Calculated properties

When unstrained LaP (Fm-3m) is measured, the volume is 27.34 Å³/atom (diffraction). When rock salt LaP (Fm-3m, cubic) (-1.5% biaxial strain in the (001) plane) is calculated with DFT-PBEsol, the volume per atom is 26.1 A^3/atom.
When zinc-blende AlP (F-43m) is calculated with DFT-PBE, the volume per atom is 21.1 A^3/atom.
We ran PET-OMAD-S (machine-learned potential) on In2AlAs3 (Cc, monoclinic) (+1% biaxial strain in the (010) plane) and found that its volume per atom is 26.6 A^3/atom.
We ran PET-OMat-S (machine-learned potential) on TiSn3S8 (R-3m, rhombohedral) and found that its volume per atom is 23.4 A^3/atom.
Experimentally, WCo3 (P63/mmc) has a volume of 11.69 Å³/atom (diffraction). We ran optB88-vdW on L12 WCo3 and found that its volume per atom is 11.6 A^3/atom.
We ran DFT-PBEsol on FeTaO4 (C2/m, monoclinic) and found that its volume per atom is 12.9 A^3/atom.
When Hf2GeSiO8 (I-4, tetragonal) (at 12 GPa) is calculated with DFT-PBEsol, the volume per atom is 9.5 A^3/atom.
When ScAlN2 (P3m1, trigonal) (at 16 GPa) is calculated with DFT-PBE, the volume per atom is 11.0 A^3/atom.